Calculations on CaMg4Sn2 (space group P42/mnm) with DFT-r2SCAN yield a computed E_g (with SOC) of 0.00 eV. With DFT-HSE06, we obtain for palladium platinum telluride (Pd2PtTe6) (space group C2/m, #12) a computed E_g (with SOC) of 0.00 eV. With DFT-HSE06, we obtain for AuSbAs2 (space group R3m, #160) a computed E_g (with SOC) of 0.00 eV. With DFT-r2SCAN, we obtain for LaPtIn (space group Pnma) a computed E_g (with SOC) of 0.00 eV. In the lab, LaPtIn (P-62m) shows a band gap of 0 eV (a metal, no gap). Calculations on Ti8InSb2 (space group C2/m) with DFT-r2SCAN yield a computed E_g (with SOC) of 0.00 eV. With DFT-HSE06, we obtain for Y6SnGe2S3 (space group C2/m) a computed E_g (with SOC) of 0.00 eV. With DFT-r2SCAN, we obtain for tantalum molybdenum boride (TaMoB) (space group Cmcm, #63) a computed E_g (with SOC) of 0.00 eV. With DFT-r2SCAN, we obtain for intermetallic PuRh2 (space group Fd-3m, #227) a computed E_g (with SOC) of 0.00 eV. In experiments on PuRh2 (Fd-3m), the band gap is 0 eV (a metal, no gap). Calculations on platinum titanium telluride (PtTi3Te6) (space group R-3, #148) with DFT-r2SCAN yield a computed E_g (with SOC) of 0.00 eV. With DFT-r2SCAN, we obtain for intermetallic LaY2Sn (space group P4/mmm, #123) a computed E_g (with SOC) of 0.00 eV. With DFT-r2SCAN, we obtain for intermetallic Y2Pd3AuAl4 (space group P-4m2, #115) a computed E_g (with SOC) of 0.00 eV. Calculations on UMnAl2 (space group Cmcm) with DFT-r2SCAN yield a computed E_g (with SOC) of 0.00 eV. With DFT-r2SCAN, we obtain for tantalum manganese silicide (TaMnSi2) (space group Immm, #71) a computed E_g (with SOC) of 0.00 eV. Calculations on intermetallic Rh2AgSn4 (space group R-3m, #166) with DFT-r2SCAN yield a computed E_g (with SOC) of 0.00 eV. With DFT-r2SCAN, we obtain for SrPt2P (space group P6222) a computed E_g (with SOC) of 0.00 eV. Calculations on Hf6In2Al (space group P-62m) with DFT-r2SCAN yield a computed E_g (with SOC) of 0.00 eV. With r²SCAN+rVV10, we obtain for Y4AlTe3 (space group Cmmm) a computed E_g (with SOC) of 0.00 eV. Calculations on intermetallic Mg3PdPt2 (space group P4/mmm, #123) with DFT-r2SCAN yield a computed E_g (with SOC) of 0.00 eV. Calculations on L11 PdPt (space group R-3m) with DFT-r2SCAN yield a computed E_g (with SOC) of 0.00 eV. With DFT-r2SCAN, we obtain for calcium magnesium iridium germanide (Ca2MgIr4Ge3) (space group P-4m2, #115) a computed E_g (with SOC) of 0.00 eV. Calculations on platinum boride (Pt13B2) (space group P-1, #2) with DFT-r2SCAN yield a computed E_g (with SOC) of 0.00 eV. Calculations on barium strontium telluride (Ba2SrTe2) (space group P4/mbm, #127) with DFT-HSE06 yield a computed E_g (with SOC) of 0.00 eV. Calculations on cerium copper neptunium sulfide (CeCuNpS4) (space group P21/m, #11) with DFT-r2SCAN yield a computed E_g (with SOC) of 0.00 eV. Calculations on Zr3IrPtAuZn3 (space group P-6) with DFT-r2SCAN yield a computed E_g (with SOC) of 0.00 eV. Calculations on Ba6Au5Bi (space group Immm) with DFT-r2SCAN yield a computed E_g (with SOC) of 0.00 eV. Calculations on barium silver gold iodide (Ba4AgAuI2) (space group P2/m, #10) with DFT-HSE06 yield a computed E_g (with SOC) of 0.00 eV. With DFT-HSE06, we obtain for yttrium aluminum nitride (YAl7N8) (space group Cm, #8) a computed E_g (with SOC) of 4.53 eV. Calculations on intermetallic ZrCoIrAl (space group F-43m, #216) with DFT-r2SCAN yield a computed E_g (with SOC) of 0.00 eV. With DFT-r2SCAN, we obtain for CrRhIr2 (space group Ama2) a computed E_g (with SOC) of 0.00 eV. With DFT-r2SCAN, we obtain for intermetallic Y3AuZn3 (space group Imm2, #44) a computed E_g (with SOC) of 0.00 eV. With DFT-r2SCAN, we obtain for tantalum niobium arsenide (TaNbAs2) (space group Imm2, #44) a computed E_g (with SOC) of 0.00 eV. With DFT-HSE06, we obtain for platinum vanadium sulfide (PtV2S6) (space group C2/m, #12) a computed E_g (with SOC) of 0.00 eV.